Computed values

Q: What does optB86b-vdW give for CuSO4·5H2O [P-1]?
A: The unit cell dimension a is 5.983 Å, the unit cell dimension b is 6.015 Å, the c lattice constant is 10.703 Å, the lattice angle α is 77.69 deg, the angle β between lattice vectors a and c is 82.37 deg and the angle between the a and b axes is 73.13 deg.
Experimentally, it has a = 5.968, b = 6.096, c = 10.637 Å (single crystal, 100 K, single-crystal X-ray diffraction, on the paper's own axes).

Task: estimate the BLYP result for LiYF4 [I4_1/a].
Answer: unit cell dimension a 5.260 Å and c lattice constant 10.912 Å
Experimentally, it has a = 5.168 Å.